HSE06 hybrid DFT predicts that CuCd2InS4 (I-4) has a highest Γ-point phonon frequency without LO–TO splitting (HSE06) of 322 cm⁻¹, a maximum IR mode intensity calculated with HSE06 of 1027 km/mol per formula unit, a total IR intensity per unit volume (HSE06) of 11.15 km/mol per Å³, a fraction of the total IR intensity in the strongest line (HSE06) of 49 % and a ν (strongest IR line, HSE06) of 230 cm⁻¹.
HSE06 hybrid DFT predicts that KH (potassium hydride) (P63/mmc) has a highest Γ-point phonon frequency without LO–TO splitting (HSE06) of 824 cm⁻¹, a maximum IR mode intensity calculated with HSE06 of 1849 km/mol per formula unit, a total IR intensity per unit volume (HSE06) of 62.15 km/mol per Å³, a fraction of the total IR intensity in the strongest line (HSE06) of 66 % and a ν (strongest IR line, HSE06) of 457 cm⁻¹.
HSE06 hybrid DFT gives MgTiF6 (magnesium hexafluorotitanate) (R-3) (remark: relaxed again into space group Fm-3m, with a volume 8% larger than its try's) a highest Γ-point phonon frequency without LO–TO splitting (HSE06) of 685 cm⁻¹, an absolute Raman efficiency of the dominant line above 50 cm⁻¹ at the HSE06 level of 25.6 10⁻⁹ per cm and steradian, a HSE06 Raman efficiency summed over all non-longitudinal modes above 50 cm⁻¹ of 59.4 10⁻⁹ per cm and steradian and a strongest-peak-to-total Raman area ratio A_peak/A_total (HSE06) of 43 %.
HSE06 hybrid DFT gives CeBa2O4 (P-62m) a highest Γ-point phonon frequency without LO–TO splitting (HSE06) of 572 cm⁻¹, a maximum IR mode intensity calculated with HSE06 of 1438 km/mol per formula unit, a total IR intensity per unit volume (HSE06) of 49.70 km/mol per Å³ and a fraction of the total IR intensity in the strongest line (HSE06) of 23 %.
HSE06 hybrid DFT predicts that murdochite-type MnNi6O8 has a highest Γ-point phonon frequency without LO–TO splitting (HSE06) of 622 cm⁻¹, a maximum IR mode intensity calculated with HSE06 of 4017 km/mol per formula unit, a total IR intensity per unit volume (HSE06) of 60.17 km/mol per Å³, a fraction of the total IR intensity in the strongest line (HSE06) of 46 % and a ν (strongest IR line, HSE06) of 419 cm⁻¹.
HSE06 hybrid DFT gives GaAgGe2P4 (I-42m) a highest Γ-point phonon frequency without LO–TO splitting (HSE06) of 399 cm⁻¹, a maximum IR mode intensity calculated with HSE06 of 735 km/mol per formula unit, a total IR intensity per unit volume (HSE06) of 12.46 km/mol per Å³, a fraction of the total IR intensity in the strongest line (HSE06) of 36 % and a ν (strongest IR line, HSE06) of 359 cm⁻¹.
HSE06 hybrid DFT predicts that Al3GaO6 (Ia-3) has a highest Γ-point phonon frequency without LO–TO splitting (HSE06) of 804 cm⁻¹, a maximum IR mode intensity calculated with HSE06 of 3631 km/mol per formula unit, a total IR intensity per unit volume (HSE06) of 86.54 km/mol per Å³, a fraction of the total IR intensity in the strongest line (HSE06) of 46 % and a ν (strongest IR line, HSE06) of 515 cm⁻¹.
HSE06 hybrid DFT gives IrBa3O6 (C2/m) a highest Γ-point phonon frequency without LO–TO splitting (HSE06) of 748 cm⁻¹, a maximum IR mode intensity calculated with HSE06 of 2281 km/mol per formula unit, a total IR intensity per unit volume (HSE06) of 65.90 km/mol per Å³, a fraction of the total IR intensity in the strongest line (HSE06) of 21 % and a ν (strongest IR line, HSE06) of 523 cm⁻¹.
HSE06 hybrid DFT gives Zn2Mg2SrBaP4 (P21/m) a highest Γ-point phonon frequency without LO–TO splitting (HSE06) of 368 cm⁻¹, a maximum IR mode intensity calculated with HSE06 of 891 km/mol per formula unit, a total IR intensity per unit volume (HSE06) of 22.38 km/mol per Å³ and a fraction of the total IR intensity in the strongest line (HSE06) of 17 %.
HSE06 hybrid DFT gives GaCuSi2As4 (I-42m) a highest Γ-point phonon frequency without LO–TO splitting (HSE06) of 439 cm⁻¹, a maximum IR mode intensity calculated with HSE06 of 588 km/mol per formula unit, a total IR intensity per unit volume (HSE06) of 7.44 km/mol per Å³, a fraction of the total IR intensity in the strongest line (HSE06) of 47 % and a ν (strongest IR line, HSE06) of 372 cm⁻¹.
HSE06 hybrid DFT gives delafossite CuInO2 (R-3m) a highest Γ-point phonon frequency without LO–TO splitting (HSE06) of 675 cm⁻¹, a maximum IR mode intensity calculated with HSE06 of 1107 km/mol per formula unit, a total IR intensity per unit volume (HSE06) of 32.23 km/mol per Å³, a fraction of the total IR intensity in the strongest line (HSE06) of 63 % and a ν (strongest IR line, HSE06) of 373 cm⁻¹. In the lab, it shows a highest zone-centre phonon of 678 cm⁻¹ (3-layer polytype, powder, Raman).
HSE06 hybrid DFT gives Sr4La4Al6WSiO24 (P4mm) a highest Γ-point phonon frequency without LO–TO splitting (HSE06) of 939 cm⁻¹, an absolute Raman efficiency of the dominant line above 50 cm⁻¹ at the HSE06 level of 207.8 10⁻⁹ per cm and steradian, a HSE06 Raman efficiency summed over all non-longitudinal modes above 50 cm⁻¹ of 350.2 10⁻⁹ per cm and steradian, a strongest-peak-to-total Raman area ratio A_peak/A_total (HSE06) of 59 % and a wavenumber of the most intense Raman band calculated with HSE06 of 939 cm⁻¹.
HSE06+D3 predicts that Zn2CdO3 (Cmc21) has a highest Γ-point phonon frequency without LO–TO splitting (HSE06) of 558 cm⁻¹, a fraction of the total IR intensity in the strongest line (HSE06) of 31 %, a maximum IR mode intensity calculated with HSE06 of 946 km/mol per formula unit, a total IR intensity per unit volume (HSE06) of 39.80 km/mol per Å³ and a ν (strongest IR line, HSE06) of 393 cm⁻¹.
HSE06 hybrid DFT gives AgZn2InTe4 (I-4) a highest Γ-point phonon frequency without LO–TO splitting (HSE06) of 176 cm⁻¹, a maximum IR mode intensity calculated with HSE06 of 299 km/mol per formula unit, a total IR intensity per unit volume (HSE06) of 4.17 km/mol per Å³ and a fraction of the total IR intensity in the strongest line (HSE06) of 29 %.
HSE06 hybrid DFT predicts that InAgSr2P2H2 (P-4m2) has a highest Γ-point phonon frequency without LO–TO splitting (HSE06) of 887 cm⁻¹, a maximum IR mode intensity calculated with HSE06 of 5369 km/mol per formula unit, a total IR intensity per unit volume (HSE06) of 81.69 km/mol per Å³ and a fraction of the total IR intensity in the strongest line (HSE06) of 42 %.
HSE06 hybrid DFT gives AlFeK2O4 (I-4) a highest Γ-point phonon frequency without LO–TO splitting (HSE06) of 819 cm⁻¹, a maximum IR mode intensity calculated with HSE06 of 1982 km/mol per formula unit, a total IR intensity per unit volume (HSE06) of 39.02 km/mol per Å³, a fraction of the total IR intensity in the strongest line (HSE06) of 42 % and a ν (strongest IR line, HSE06) of 743 cm⁻¹.
HSE06 hybrid DFT predicts that TaAuAg2S4 (Pmn21) (remark: relaxed again to an a axis 8% longer than its try's) has a highest Γ-point phonon frequency without LO–TO splitting (HSE06) of 442 cm⁻¹.
HSE06 hybrid DFT gives KF (potassium fluoride) (P63/mmc) a highest Γ-point phonon frequency without LO–TO splitting (HSE06) of 306 cm⁻¹, a maximum IR mode intensity calculated with HSE06 of 191 km/mol per formula unit, a total IR intensity per unit volume (HSE06) of 7.55 km/mol per Å³, a fraction of the total IR intensity in the strongest line (HSE06) of 65 % and a ν (strongest IR line, HSE06) of 174 cm⁻¹. In the lab, KF (Fm-3m) shows a highest zone-centre phonon of 185.8 cm⁻¹.
HSE06 hybrid DFT gives Ni3CuO4 (I4/mcm) a highest Γ-point phonon frequency without LO–TO splitting (HSE06) of 587 cm⁻¹, a maximum IR mode intensity calculated with HSE06 of 2306 km/mol per formula unit, a total IR intensity per unit volume (HSE06) of 61.27 km/mol per Å³, a fraction of the total IR intensity in the strongest line (HSE06) of 51 % and a ν (strongest IR line, HSE06) of 350 cm⁻¹.
HSE06+D3 gives AlTeI (Pbca) (remark: relaxed again to a c axis 15% shorter than its try's) a highest Γ-point phonon frequency without LO–TO splitting (HSE06) of 386 cm⁻¹, a fraction of the total IR intensity in the strongest line (HSE06) of 33 %, a maximum IR mode intensity calculated with HSE06 of 220 km/mol per formula unit, a total IR intensity per unit volume (HSE06) of 6.69 km/mol per Å³ and a ν (strongest IR line, HSE06) of 308 cm⁻¹.
HSE06 hybrid DFT gives HfLa2O2N2 (Pbam) a highest Γ-point phonon frequency without LO–TO splitting (HSE06) of 654 cm⁻¹.
HSE06 hybrid DFT gives MgAg2GeS4 (I-4) a highest Γ-point phonon frequency without LO–TO splitting (HSE06) of 383 cm⁻¹, a maximum IR mode intensity calculated with HSE06 of 659 km/mol per formula unit, a total IR intensity per unit volume (HSE06) of 12.29 km/mol per Å³ and a fraction of the total IR intensity in the strongest line (HSE06) of 30 %.
HSE06 hybrid DFT gives CaLaO4F (Cm) a highest Γ-point phonon frequency without LO–TO splitting (HSE06) of 1000 cm⁻¹, an absolute Raman efficiency of the dominant line above 50 cm⁻¹ at the HSE06 level of 78.6 10⁻⁹ per cm and steradian, a HSE06 Raman efficiency summed over all non-longitudinal modes above 50 cm⁻¹ of 230.1 10⁻⁹ per cm and steradian, a strongest-peak-to-total Raman area ratio A_peak/A_total (HSE06) of 34 % and a wavenumber of the most intense Raman band calculated with HSE06 of 1000 cm⁻¹.
HSE06 hybrid DFT gives La2BaTe4 (Fd-3m) a highest Γ-point phonon frequency without LO–TO splitting (HSE06) of 150 cm⁻¹, a maximum IR mode intensity calculated with HSE06 of 1031 km/mol per formula unit, a total IR intensity per unit volume (HSE06) of 4.25 km/mol per Å³, a fraction of the total IR intensity in the strongest line (HSE06) of 75 % and a ν (strongest IR line, HSE06) of 101 cm⁻¹.